In the lab, KCl (Fm-3m) shows a volume of 31.15 Å³/atom (diffraction). Calculations on rock salt KCl (space group Fm-3m, #225) with DFT (PBE) yield a volume of 32.5 Å³/atom. As measured, Ge (Fd-3m) has a volume of 22.64 Å³/atom (298 K, diffraction). With GFN1-xTB (tight binding), we obtain for diamond-cubic Ge a volume of 24.4 Å³/atom. Calculations on intermetallic Li11Gd2Pb5 (space group P-3m1, #164) with PBE+U yield a volume of 22.1 Å³/atom. With PET-OMat-S (machine-learned potential), we obtain for Hf3P2Se2S (space group Amm2, #38) a volume of 20.5 Å³/atom. With DFT (PBE), we obtain for scandium niobium oxide (ScNbO4) (space group Cmmm, #65) a volume of 12.1 Å³/atom. With DFT (PBE), we obtain for BaSrNI (space group R3m) a volume of 30.5 Å³/atom. With DFT (PBE), we obtain for barium magnesium iron hydride (BaMgFeH6) (space group F-43m, #216) a volume of 10.9 Å³/atom. Experiment gives unstrained Nb2O5 (C2/c) a volume of 11.91 Å³/atom (diffraction). With SevenNet-l3i5 (machine-learned potential), we obtain for niobium oxide (Nb2O5) (space group Pmmn, #59) ((001) biaxial strain, ε = +2.4%) a volume of 15.2 Å³/atom. Measurements on YTe (Fm-3m) find a volume of 28.57 Å³/atom (diffraction). Calculations on yttrium telluride (YTe) (space group P63/mmc, #194) with DFT (PBE) yield a volume of 29.7 Å³/atom. Calculations on tungsten arsenide (WAs2) (space group C2/m, #12) with PET-OMat-S (machine-learned potential) yield a volume of 17.4 Å³/atom. With DFT-LDA, we obtain for rhenium molybdenum oxide (ReMoO6) (space group P4/mmm, #123) a volume of 13.1 Å³/atom. Calculations on In2Al2SbPAs2 (space group P1) with r2SCAN meta-GGA yield a volume of 26.3 Å³/atom. Experimentally, K2NiF4 (I4/mmm) has a volume of 14.99 Å³/atom (diffraction). Calculations on potassium nickel fluoride (K2NiF4) (space group I4/mmm, #139) with PET-OMat-S (machine-learned potential) yield a volume of 15.6 Å³/atom. In the lab, MoTe2 (P63/mmc) shows a volume of 24.96 Å³/atom (diffraction). Calculations on molybdenum telluride (MoTe2) (space group P21/m, #11) with rev-vdW-DF2 yield a volume of 25.5 Å³/atom. With DFT-LDA, we obtain for SrCaTi2O6 (space group I-42m) (at 2 GPa) a volume of 11.0 Å³/atom. With GFN1-xTB (tight binding), we obtain for Ga3Al3P5Sb (space group P3m1, #156) a volume of 22.6 Å³/atom. With r2SCAN meta-GGA, we obtain for SnSiO4 (space group P-421m, #113) a volume of 9.8 Å³/atom. Calculations on HfTi4S3Se7 (space group P3m1) (+1.2% biaxial strain in the (0001) plane) with PBE+D3(BJ) yield a volume of 20.8 Å³/atom. Calculations on magnesium zinc oxide (MgZnO2) (space group R-3m, #166) with DFT (PBE) yield a volume of 9.9 Å³/atom. Calculations on tungsten molybdenum sulfide (WMo3S8) (space group Cmcm, #63) with GFN1-xTB (tight binding) (remark: doubtful: it relaxed to a cell whose proportions differ from the given one's by over 8%) yield a volume of 17.6 Å³/atom. Measurements on Ni3TeO6 (R3) find a volume of 10.37 Å³/atom (292 K, diffraction). Calculations on Ni3TeO6 (space group R3, #146) (antiferromagnetic order between adjacent (10-10) planes) with DFT (PBEsol) yield a volume of 10.2 Å³/atom. As measured, LaInO3 (Pnma) has a volume of 13.97 Å³/atom (295 K, diffraction). With SevenNet-l3i5 (machine-learned potential), we obtain for lanthanum indium oxide (LaInO3) (space group P3m1, #156) a volume of 15.3 Å³/atom. Experimentally, LaFe4P12 (Im-3) has a volume of 14.13 Å³/atom (diffraction). With DFT (PBEsol), we obtain for lanthanum iron phosphide (LaFe4P12) (space group Im-3, #204) a volume of 13.7 Å³/atom. As measured, FeCl3 (R-3) at ambient pressure has a volume of 23.12 Å³/atom (diffraction). With DFT (PBE), we obtain for iron chloride (FeCl3) (space group Pm-3m, #221) (under an applied pressure of 2 GPa) a volume of 25.7 Å³/atom. In the lab, unstrained PbTe (Fm-3m) shows a volume of 33.90 Å³/atom (diffraction). With SevenNet-0 (machine-learned potential), we obtain for rock salt PbTe ((001) biaxial strain, ε = +1%) a volume of 36.1 Å³/atom. With DFT (PBE), we obtain for lutetium niobium oxide (LuNbO4) (space group P-4m2, #115) a volume of 11.5 Å³/atom. Calculations on YRu3Si2 (space group P6/mmm) (-2% biaxial strain in the (0001) plane) with PET-OMAD-S (machine-learned potential) yield a volume of 15.4 Å³/atom. When BaTiO3 (Amm2) is measured, the volume is 12.87 Å³/atom (diffraction). Calculations on orthorhombic BaTiO3 with DFT (PBEsol) yield a volume of 12.8 Å³/atom. Calculations on Pt3Co2Ni (space group Cmmm) with DFT (PBEsol) yield a volume of 12.9 Å³/atom. With DFT-LDA, we obtain for NaCl-type BaO (under an applied pressure of 4 GPa) a volume of 19.5 Å³/atom. When unstrained NiFe (P4/mmm) is measured, the volume is 11.49 Å³/atom (diffraction). With DFT (PBEsol), we obtain for intermetallic NiFe (space group C2/m, #12) ((001) biaxial strain, ε = -1.5%) a volume of 10.6 Å³/atom. Measurements on TiTe2 (P-3m1) find a volume of 26.76 Å³/atom (diffraction). Calculations on 1T-TiTe2 (space group P-3m1, #164) with r2SCAN+rVV10 yield a volume of 27.4 Å³/atom.